{"compound": "La4Ti3O12", "space_group": "R-3", "method": "HSE06", "calculated least direct gap [eV]": 4.65, "calculated band gap with spin-orbit coupling [eV]": 4.62, "density [g/cm³]": 6.37, "energy above competing phases [meV/atom]": 28, "expt.": "optical gap = 3.9 eV (at an unstated temperature, from a diffuse-reflectance Tauc plot, on a powder), band gap = 3.95 eV (powder, diffuse reflectance onset)"}
{"compound": "cubic MnSc2Se4", "space_group": "Fd-3m, cubic", "method": "HSE06", "calculated least direct gap [eV]": 1.89}
{"compound": "Cu2SiSe2S", "space_group": "Cmc21", "method": "HSE06", "calculated least direct gap [eV]": 2.20, "density [g/cm³]": 4.81, "energy above competing phases [meV/atom]": 22}
{"compound": "LiSrSb", "space_group": "Pnma", "method": "HSE06", "calculated least direct gap [eV]": 1.18}
{"compound": "orthorhombic DyNO4", "space_group": "Pcca, orthorhombic", "method": "r²SCANh", "remark": "4f levels left out", "calculated least direct gap [eV]": 4.40, "calculated band gap with spin-orbit coupling [eV]": 4.36}
{"compound": "BaGa2B2O7", "space_group": "Cmcm", "method": "HSE06", "calculated least direct gap [eV]": 6.06}
{"compound": "Sn3S2Br2", "space_group": "C2/m", "method": "HSE06", "calculated least direct gap [eV]": 1.72}
{"compound": "orthorhombic CsO6SbTe", "space_group": "Imma, orthorhombic", "method": "r²SCANh", "calculated least direct gap [eV]": 3.01, "density [g/cm³]": 5.99, "energy above competing phases [meV/atom]": -93}
{"compound": "monoclinic MnO3Rb3", "space_group": "P21/c, monoclinic", "method": "HSE06", "calculated least direct gap [eV]": 2.97}
{"compound": "monoclinic KSeTl", "space_group": "P21/m, monoclinic", "method": "HSE06", "calculated least direct gap [eV]": 2.26, "density [g/cm³]": 4.97, "energy above competing phases [meV/atom]": -22}
{"compound": "triclinic Ag9AlS6", "space_group": "P1, triclinic", "method": "HSE06", "calculated least direct gap [eV]": 1.01}
{"compound": "tetragonal BrClCsLi", "space_group": "P4/nmm, tetragonal", "method": "HSE06", "calculated least direct gap [eV]": 6.23, "calculated band gap with spin-orbit coupling [eV]": 6.04}
{"compound": "Ca6SnO8", "space_group": "Fm-3m", "method": "HSE06", "calculated least direct gap [eV]": 4.95, "calculated band gap with spin-orbit coupling [eV]": 4.94}
{"compound": "monoclinic SSiTe", "space_group": "P21/c, monoclinic", "method": "HSE06", "calculated least direct gap [eV]": 2.75, "calculated band gap with spin-orbit coupling [eV]": 2.64}
{"compound": "Ca(O2)2", "space_group": "I4/mcm", "method": "r²SCAN+U+rVV10", "calculated least direct gap [eV]": 0.76}
{"compound": "orthorhombic BeCdS2", "space_group": "Pna21, orthorhombic", "method": "HSE06", "calculated least direct gap [eV]": 3.64, "calculated band gap with spin-orbit coupling [eV]": 3.62}
{"compound": "MgAlH5", "space_group": "C2221", "method": "r²SCAN+rVV10", "calculated least direct gap [eV]": 4.11}
{"compound": "wurtz-stannite Ag2CdGeS4", "method": "r2SCAN", "calculated least direct gap [eV]": 1.08, "expt.": "Ag2CdGeS4 (orthorhombic, Pna2_1, Pna21): band gap = 2.32 eV"}
{"compound": "orthorhombic PdSSe", "space_group": "P212121, orthorhombic", "method": "HSE06+D3", "calculated least direct gap [eV]": 1.49, "density [g/cm³]": 6.13, "energy above competing phases [meV/atom]": 11, "expt.": "PdSSe (alloy, Pbca): band gap = 0.65 eV"}
{"compound": "NaBrF4", "space_group": "I4/mcm", "method": "HSE06+D3", "calculated least direct gap [eV]": 5.02, "calculated band gap with spin-orbit coupling [eV]": 4.99, "density [g/cm³]": 3.50, "energy above competing phases [meV/atom]": -50}
{"compound": "monoclinic AgNa3O6Sn2", "space_group": "C2/m, monoclinic", "method": "r²SCANh", "calculated least direct gap [eV]": 2.18, "calculated band gap with spin-orbit coupling [eV]": 2.15, "density [g/cm³]": 5.73}
{"compound": "CaZrGeO5", "space_group": "P-1", "method": "HSE06", "calculated least direct gap [eV]": 5.64, "calculated band gap with spin-orbit coupling [eV]": 5.63}
{"compound": "tetragonal CdGe2MgP4", "space_group": "I-4, tetragonal", "method": "HSE06", "calculated least direct gap [eV]": 2.19, "calculated band gap with spin-orbit coupling [eV]": 2.18, "density [g/cm³]": 3.79, "energy above competing phases [meV/atom]": -1}
{"compound": "Mg3Ga2S6", "space_group": "R3", "method": "HSE06", "calculated least direct gap [eV]": 3.21}
{"compound": "orthorhombic InSbTe3", "space_group": "Cmc21, orthorhombic", "method": "HSE06", "calculated least direct gap [eV]": 1.46}
{"compound": "CsSrSiO3(OH)", "space_group": "P21", "method": "r²SCANh", "calculated least direct gap [eV]": 4.99, "calculated band gap with spin-orbit coupling [eV]": 4.84, "density [g/cm³]": 3.64, "energy above competing phases [meV/atom]": 148}
{"compound": "monoclinic CdSe3Zn2", "space_group": "Cc, monoclinic", "method": "r2SCAN", "calculated least direct gap [eV]": 1.50}
{"compound": "cubic O7Pr2Sn2", "space_group": "Fd-3m, cubic", "method": "r2SCAN", "remark": "4f levels left out", "calculated least direct gap [eV]": 3.49}
{"compound": "orthorhombic AlGaN2", "space_group": "Pna21, orthorhombic", "method": "r²SCAN+rVV10", "calculated least direct gap [eV]": 3.59}
{"compound": "orthorhombic BaGeSe4Zn", "space_group": "Ama2, orthorhombic", "method": "HSE06", "calculated least direct gap [eV]": 2.60, "calculated band gap with spin-orbit coupling [eV]": 2.34, "expt.": "band gap = 2.46 eV (powder)"}
{"compound": "Cd2Nb2O7", "space_group": "Fd-3m", "method": "HSE06", "calculated least direct gap [eV]": 4.09, "density [g/cm³]": 6.22, "energy above competing phases [meV/atom]": 13, "expt.": "density = 6.28 g/cm³ (cubic, 298 K)"}
{"compound": "orthorhombic N2O3Ti3", "space_group": "Cmcm, orthorhombic", "method": "r2SCAN", "calculated least direct gap [eV]": 1.95}